Calculated properties

Crystal, Space group, Case, Theory, Remark, Result, experiment
magnesium tantalum nitride Mg2TaN3, C2/m, -, DFT (r2SCAN), -, modulus of rigidity (G) 149 GPa; Young's modulus E 358 GPa, -
V5Mn4Fe2 intermetallic, P4/mmm, (103)-oriented surface, DFT (r2SCAN), -, surface energy 2.5 J m⁻², -
V3W2Bi2 intermetallic, I4/mmm, -, DFT (r2SCAN), -, average volume per atom 19 A^3/atom, -
MoTeSe, P-6m2, (10-14) surface, r2SCAN+rVV10, may be polar, surface energy 0.8 J m⁻², -
palladium titanium telluride PdTi5Te10, Cm, -, DFT (r2SCAN), -, ρ 6.15 g cm⁻³; formation energy with respect to competing phases 35 meV per atom; cohesive energy 3.90 eV per atom; density of states at the Fermi energy 0.35 per eV per atom, -
Ni4TlPb4Bi8 intermetallic, Pm, "(101)-oriented surface, without spin polarization", DFT (r2SCAN), -, surface energy 0.1 J m⁻², -
3C-carborundum, -, -, "HSE06 with spin-orbit coupling where it matters, averaged at 300 K", -, ⟨m_h*⟩ (HSE06) 0.68 m_e, hole mass = 0.45 m_e (3C)
Pt3AsTe5, P31m, -, DFT (r2SCAN), -, modulus of rigidity (G) 29 GPa; Young's modulus E 73 GPa, -
aluminum tantalum nitride AlTaN2, P63/mmc, (10-12)-oriented surface, DFT (r2SCAN), -, work function Φ 4.4 eV, -
AlPd5Na2I2Br2, I4/mmm, -, r2SCAN+rVV10, -, total magnetic moment per atom 0.0 μB/atom, -
Sr3RhPt2Sn3 intermetallic, P-62m, (21-30)-oriented surface, DFT (r2SCAN), -, surface energy 0.8 J m⁻², -
Ir2ZnAl2 intermetallic, P-3m1, -, DFT (r2SCAN), -, ρ 10.82 g cm⁻³; formation energy with respect to competing phases 225 meV per atom; cohesive energy 5.19 eV per atom; density of states at the Fermi energy 0.43 per eV per atom, -
Ta5C3N3, P-31m, (2-1-13) surface, DFT (r2SCAN), -, surface energy 2.0 J m⁻², -
WScBaKO6, P4/nmm, -, TASK, -, "computed E_g,dir^TASK − E_g,fund^TASK 0.01 eV", -
SnO (tin(II) oxide), Pca21, -, r2SCAN+rVV10, -, average volume per atom 19 A^3/atom, "SnO (P4/nmm): volume = 18.13 Å³/atom (296 K, diffraction)"
lead cobalt tantalum oxide Pb2CoTaO6, Fm-3m, "(110)-oriented surface, without spin polarization", DFT (r2SCAN), may be polar, surface energy 2.5 J m⁻², -